rev-vdW-DF2 run on tetragonal CoIrNi₄Zn₂C₂ (I4/mmm) (remark: doubtful: it includes the strain energy of another functional's geometry) finished: formation energy = -0.04 eV per atom
mBEEF run on MoCo5 (Cmmm) finished: density of states within about 0.2 eV of the Fermi level = 0.764 states/eV per atom, spin polarisation near the Fermi level = 1.97 %, largest spin moment on one atom = 1.659 μB
rVV10 run on C10H5Cl2NO2 (P-1) finished: volume = 11.2 Å³ per atom [lab value: volume 11.82 Å³/atom (173 K, diffraction)]
PBEsol run on Ba2Ru4As3P (Amm2) finished: formation energy = -0.77 eV per atom